Computed values

TiWS3Se (P3m1) by HSE06+D3(BJ) -> ΔE_f -1.12 eV per atom
Pb3SSe2 (C2/c) by LDA -> B_0 61 GPa
sulphur dioxide (SO2) (P1) by rVV10 (remark: doubtful: two programs disagree under rVV10) -> volume per atom 17.6 A^3/atom; vs experimental value: SO2 (Aea2): volume 18.45 Å³/atom (143 K, diffraction)
Ca1 Sr2 (I4/mmm) by rSCAN -> mean Fermi velocity ⟨v_F⟩ 3.218 10⁵ m/s